First-principles data

HSE06@PBE predicts that a (10-10)-oriented 4H-zinc(II) sulfide surface (film 13.3 angstroms in thickness) has a calculated smallest direct gap of 2.979 eV. When bulk ZnS (4H, P63mc) is measured, the band gap is 3.85 eV.

PBE0@PBE predicts that a 2D form of stannous oxide (Pmn2_1, No. 31) (1L nanosheet) has a calculated smallest direct gap of 4.304 eV. As measured, bulk SnO (P4/nmm) has a smallest direct gap of 2.27 eV.

LAK gives the (110) surface of zinc-blende HgSe (F-43m) (20.0 Å film) a calculated smallest direct gap of 0.229 eV. Measurements on bulk HgSe (F-43m) find a band gap of 0.0 eV (zero-gap material).

PBEsol predicts that a (001)-oriented ordered Ge0.5Si0.5O2 surface (P2_1, No. 4) (film 21.1 angstroms in thickness) has a calculated smallest direct gap of 2.653 eV.

HSE06@PBE predicts that the (100) surface of CdZn2S2Se (I-4m2) (7.9 Å film) has a calculated smallest direct gap of 2.814 eV.

rSCAN predicts that a 2D form of molybdenum sulfoselenide (P-3m1, No. 164) (1L nanosheet) has a calculated smallest direct gap of 1.744 eV.

PBEsol predicts that the (11-20) surface of InGa3As2Sb2 (P3m1) (6.4 Å film) has a calculated smallest direct gap of 0.458 eV.

LDA gives a 2D form of ordered Mo0.5W0.5Te2 (C2/m, No. 12) (2 monolayers) a calculated smallest direct gap of 0.962 eV.

HSE06@PBE gives anatase-type zirconium oxide a calculated smallest direct gap of 6.127 eV. When ZrO2 (monoclinic, P21/c) is measured, the smallest direct gap is 5.3 eV (electron energy loss spectroscopy).

RPBE gives a 2D form of W3S4Se2 (Cm, No. 8) (1L nanosheet) a calculated smallest direct gap of 1.892 eV.

PBE+D3(BJ) gives a (11-20)-oriented Cd2ZnTe3 surface (P3m1, No. 156) (film 4.5 angstroms in thickness) a calculated smallest direct gap of 2.116 eV.

HSE06 gives a (110)-oriented magnesia surface (film 9.0 angstroms in thickness) a calculated smallest direct gap of 3.420 eV. In the lab, bulk MgO (Fm-3m) shows a band gap of 7.67 eV (ground-state structure, not zinc-blende; at Γ).

HSE06 predicts that a sheet of AgInI4 (P2/m) (1 layer) has a calculated smallest direct gap of 1.878 eV.

PBE0@PBE gives a (010)-oriented SnPb2Mg3Se6 surface (C2/m, No. 12) (film 18.5 angstroms in thickness) a calculated smallest direct gap of 1.490 eV.

HSE06 predicts that ordered GeS0.5Te0.5 (Cm, No. 8) has a calculated smallest direct gap of 1.103 eV.

HSE06@PBE predicts that a (100)-oriented wurtzite-derived zinc silicon nitride surface (film 13.1 angstroms in thickness) has a calculated smallest direct gap of 3.522 eV.